fcc Sb (Fm-3m): theory against experiment

### Volume
| source | value | notes |
|---|---|---|
| r2SCAN meta-GGA | 27.14 Å³/atom | calculated |
| GGA-PBE | 27.5 Å³/atom | calculated |
| PET-OMAD-S (machine-learned potential) | 26.18 Å³/atom | calculated |
| MACE-MPA-0 (machine-learned potential) | 27.13 Å³/atom | calculated |
| CHGNet 0.3.0 (machine-learned potential) | 27.47 Å³/atom | calculated |
| DFT-LDA | 25.63 Å³/atom | calculated |
| rSCAN | 27.26 Å³/atom | calculated |
| SevenNet-l3i5 (machine-learned potential) | 27.39 Å³/atom | calculated |
| r2SCAN+D3(BJ) | 26.53 Å³/atom | calculated |
| PET-OMat-S (machine-learned potential) | 27.39 Å³/atom | calculated |
| vdW-DF3-opt1 | 26.93 Å³/atom | calculated |
| GGA-PBEsol | 26.21 Å³/atom | calculated |
| vdW-DF-C09 | 27.13 Å³/atom | calculated |
| PBE+D3 | 26.68 Å³/atom | calculated |
| expt. | 24.49 Å³/atom | diffraction |

### Lattice constant a
| source | value | notes |
|---|---|---|
| DFT-LDA | 4.673 Å | calculated |
| GGA-PBEsol | 4.715 Å | calculated |
| expt. | 4.61 Å | diffraction |